Computed values

[BEEF-vdW] calcium gallate (Fd-3m): volume per atom = 12.3 Å³/atom [observed: CaGa2O4 (P21/c): volume = 13.29 Å³/atom (diffraction)]
[r²SCAN] Zr2TiNb6 (Fmmm), at 3 GPa: volume per atom = 18.6 Å³/atom
[DFT-LDA] Ag3 Cs3 Sb2 (R-3m): volume per atom = 34.2 Å³/atom
[HSE] Mg3 S2 Se4 Zn3 (Cm), uniaxial strain ∥ [010]: +2%: volume per atom = 23.7 Å³/atom
[GFN1-xTB (tight binding)] Al3 As1 P2 (Imm2), +1.5% (100) biaxial strain: volume per atom = 21.9 Å³/atom
[GGA-PBEsol] FeSi-type ruthenium monosilicide (P213), uniaxial strain ∥ [110]: -1%: volume per atom = 12.8 Å³/atom
[GGA-PBEsol] F6 In2 Rb1 Y1 (R3), at 3 GPa: volume per atom = 18.1 Å³/atom
[B3PW91] hafnon (hafnium silicate), uniaxial strain ∥ [001]: +1%: volume per atom = 10.8 Å³/atom [observed: unstrained HfSiO4 (I41/amd): volume = 10.73 Å³/atom (diffraction)]
[r²SCAN+D4+SOC] Cd1 S4 Sr3 (Pm-3m): volume per atom = 25.7 Å³/atom
[DFT-LDA] Cs1 Ga1 Hg2 Se4 (I222): volume per atom = 29.7 Å³/atom
[r²SCAN] cubic barium stannate (Pm-3m): volume per atom = 14.1 Å³/atom [observed: volume = 13.87 Å³/atom (diffraction)]
[HSE] As1 Ba1 F1 (Cmcm), -2% (001) biaxial strain: volume per atom = 23.5 Å³/atom
[optB88-vdW] HfCu3 (Pm-3m): volume per atom = 14.6 Å³/atom
[MACE-MPA-0 (machine-learned potential)] Ge2 H3 Li1 O5 (P1): volume per atom = 12.9 Å³/atom
[r²SCAN] In2 Rh1 (Cmc21), uniaxial strain ∥ [001]: +1.5%: volume per atom = 22.2 Å³/atom
[HSE] Ge3 Pb1 Si1 Sn7 (P3m1), at 1.5 GPa: volume per atom = 30.2 Å³/atom
[PET-OMat-S (machine-learned potential)] Cu1 Ir2 Ta1 (Fm-3m): volume per atom = 14.9 Å³/atom
[MACE-MPA-0+D3(BJ) (machine-learned potential)] Ag1 C1 N1 O1 (Cmcm) (remark: doubtful: it relaxed to a cell whose proportions differ from the given one's by over 8%): volume per atom = 15.5 Å³/atom
[GGA-PBEsol] Ir2Pd3 (C2/m): volume per atom = 14.3 Å³/atom
[PBEsol+SOC] gamma-copper(I) bromide: volume per atom = 21.8 Å³/atom [observed: volume = 23.03 Å³/atom (diffraction)]
[BEEF-vdW] Ge1 Li2 S2 Se2 Sn1 (Cm): volume per atom = 23.9 Å³/atom
[r²SCAN] Ir1 La1 Sr1 (Cmcm): volume per atom = 33.3 Å³/atom
[r²SCAN] Al3 As3 Ga2 Sb2 (Cm), +0.5% (001) biaxial strain: volume per atom = 25.3 Å³/atom
[r²SCAN] Hf3AgGa2 (P4/mmm): volume per atom = 18.4 Å³/atom